DFT results

According to r2SCAN meta-GGA, a neutral vacancy on the S sublattice in NaSr3SiS3 (Pban) has a change in total supercell magnetisation on introducing a vacancy of 0.00 Bohr magnetons.

According to DFT (PBEsol), a neutral vacancy on the Hf sublattice in Hf2Ru (P-3m1) has a change in total supercell magnetisation on introducing a vacancy of 0.00 Bohr magnetons.

At the r2SCAN meta-GGA level, Pd5Au2Hg2Sb (Cmmm) shows a computed Eg of 0.00 eV.

According to r2SCAN meta-GGA, GeSiS3 (P1) has a formation energy from the elements of -0.54 eV atom⁻¹.

At the r2SCAN meta-GGA level, ThHf2N3 (P-3m1) shows a bulk elastic modulus of 228 GPa.

At the HSE06 hybrid DFT level, eulytite (Bi4Si3O12) shows a computed Eg of 5.32 eV. Experiment gives it an optical gap of 4.35 eV (single crystal, transmission cut-off wavelength).

According to r²SCANh, AuZn16Ge8Si8As31 (P1) has a formation energy from the elements of -0.23 eV atom⁻¹.

According to r²SCAN+rVV10, Cd6GeTe8 (P-42m) has a formation energy from the elements of -0.41 eV atom⁻¹.

At the r²SCAN+rVV10 level, Sb3AsS6 (P2_1) (no spin) shows a D_calc of 4.31 g/cc and a cohesive energy Ec of 3.26 eV atom⁻¹.

At the r²SCAN+rVV10 level, Cs3RbLi3Te3 (P4/nmm) shows a shear modulus G of 8 GPa and a modulus of elasticity of 18 GPa.

At the r2SCAN meta-GGA level, BaSc3S4 (R-3m) shows an average volume per atom of 20.5 Å^3/atom.

According to r2SCAN meta-GGA, BaTh(BO3)2 (R-3) has an average volume per atom of 15.0 Å^3/atom.